{"compound": "HfTa₄Nb₂C₇", "space_group": "#160", "method": "optB88-vdW", "density of states within about 0.4 eV of the Fermi level [states/eV per atom]": 0.304}
{"compound": "rhombohedral Al₄C₃ (112̄0) surface", "space_group": "#166", "system": "8.3 Å film", "experiment": "bulk Al4C3 (R-3m): band gap 2.3 eV (single crystal, optical absorption)", "method": "PBE+D3(BJ)", "calculated band gap [eV]": 1.0}
{"compound": "ordered Sn₀.₅Ge₀.₂₅Si₀.₂₅O₂", "space_group": "#10", "method": "rigid-ion Morse (force field)", "bulk modulus [GPa]": 253}
{"compound": "InGaAlN₃ (112̄0) surface", "space_group": "#156", "system": "9.8 Å film", "method": "vdW-DF2", "remark": "doubtful: it includes the strain energy of another functional's geometry", "surface energy [J/m2]": 1.4}
{"compound": "Cu2InGaO4", "space_group": "P-3m1", "system": "Sn substituting for Ga, 1 in 4", "method": "PBEsol", "lattice constant a [Å]": 3.193, "lattice constant c [Å]": 11.58, "mean distance from the doped site to its 6 nearest neighbours [Å]": 2.155, "change in volume per atom [%]": 3.857}
{"compound": "ordered W₀.₅Mo₀.₅STe", "space_group": "#156", "method": "rev-vdW-DF2", "lattice constant a [Å]": 3.348, "lattice constant c [Å]": 13.27}
{"compound": "GeC₇", "space_group": "#215", "system": "Sn substitutional on Ge, 1 in 8", "method": "PBE", "substitution energy [eV]": 5.2}
{"compound": "stishovite (SiO2)", "space_group": "P42/mnm", "system": "(001) surface, 8.0 Å film", "experiment": "SiO2 (amorphous): mean surface energy 0.26 J/m² (siloxane (Si-O-Si) surface)", "method": "PBE", "remark": "doubtful: it includes the strain energy of another functional's geometry", "surface energy [J/m2]": 2.4}
{"compound": "ordered In₀.₂₅Ga₀.₇₅As", "space_group": "#160", "method": "PBEsol+D3(BJ)", "calculated gap between filled and empty levels [eV]": 0.000}
{"compound": "ordered Mg₀.₅Cd₀.₅S₀.₅Se₀.₅ (112̄0) surface", "space_group": "#160", "system": "4.2 Å film", "method": "WC", "ionization energy [eV]": 6.3}
{"compound": "Sc3AlN", "space_group": "Pm-3m", "experiment": "a = 4.4 Å (cubic)", "method": "PBEsol", "lattice constant a [Å]": 4.368}
{"compound": "NbW₂Si₆", "space_group": "#69", "method": "PBEsol", "lattice constant a [Å]": 4.558, "lattice constant b [Å]": 7.934, "lattice constant c [Å]": 13.68, "density [g/cm³]": 8.448, "mean distance to the nearest neighbour [Å]": 2.621, "shortest distance between two atoms [Å]": 2.615}
{"compound": "ordered AlP₀.₅As₀.₅", "space_group": "#160", "method": "PBEsol", "lattice constant a [Å]": 3.940, "lattice constant c [Å]": 19.31, "density [g/cm³]": 3.068, "mean distance to the nearest neighbour [Å]": 2.391, "shortest distance between two atoms [Å]": 2.369}
{"compound": "ordered Mg₀.₁₂₅Cd₀.₁₂₅Zn₀.₇₅O", "space_group": "#6", "method": "SevenNet-0 (machine-learned potential)", "shear modulus (Hill average) [GPa]": 36.03, "Young's modulus (Hill average) [GPa]": 98.62, "highest zone-centre vibration of the computed cell [cm⁻¹]": 541.5, "energy of mixing from MgZn3O4 and CdZn3O4 in the Pm structure [meV/atom]": 3.807, "Poisson's ratio (Hill average)": 0.368, "longitudinal speed of sound in a polycrystal [km/s]": 5.724}
{"compound": "C15 MgZn₂", "system": "neutral Mg vacancy, 24-atom cell", "method": "PBE+D3(BJ)", "density of states within about 0.4 eV of the Fermi level [states/eV per atom]": 0.267}
{"compound": "La₂AgCuSb₄", "space_group": "#115", "system": "neutral Cu vacancy, 32-atom cell", "method": "PBE", "mean outward shift of the defect site's first shell of neighbours [Å]": -0.009, "largest shift of a host atom [Å]": 0.040}
{"compound": "ordered In₀.₅Ga₀.₅S", "space_group": "#160", "method": "SevenNet-l3i5+D3(BJ) (machine-learned potential)", "volume [Å³/atom]": 24}
{"compound": "wurtzite LiCl (101̄0) surface", "system": "6.8 Å film", "method": "LDA", "electron affinity [eV]": 2.2}
{"compound": "SrYCoO₄ (100) surface", "space_group": "#107", "system": "5.5 Å film", "method": "MACE-MPA-0 (machine-learned potential)", "surface energy [J/m2]": 1.0}
{"compound": "baddeleyite-type TiO₂ (001) surface", "space_group": "#14", "system": "9.9 Å film", "experiment": "TiO2 (phase not stated): electron affinity 4.1 eV (from conduction band minimum versus vacuum)", "method": "HSE06", "remark": "doubtful: the cells may differ in a second way, such as a distortion that only some of them made, so their differences needn't come from the stated change", "electron affinity [eV]": 4.3}
{"compound": "RuSeTe (100) surface", "space_group": "#31", "system": "9.9 Å film", "method": "PBE", "ionization energy [eV]": 4.9}
{"compound": "ordered CdS₀.₅Se₀.₅ (112̄0) surface", "space_group": "#156", "system": "6.3 Å film", "method": "PET-MAD-S 1.6 (machine-learned potential)", "surface energy [J/m2]": 0.4}
{"compound": "Sr4Hf2ZrNbO12", "space_group": "I4/mmm", "method": "PBE", "density [g/cm³]": 6.391, "mean distance to the nearest neighbour [Å]": 2.220, "lattice constant a [Å]": 8.258, "lattice constant c [Å]": 8.256, "mean distance from Nb to its 6 nearest neighbours [Å]": 2.029, "mean distance from Zr to its 6 nearest neighbours [Å]": 2.087}
{"compound": "Zn3HgCd4Te8", "space_group": "C2", "method": "PET-OMat-S (machine-learned potential)", "transverse speed of sound in a polycrystal [km/s]": 1.679, "elastic Debye temperature [K]": 173.1}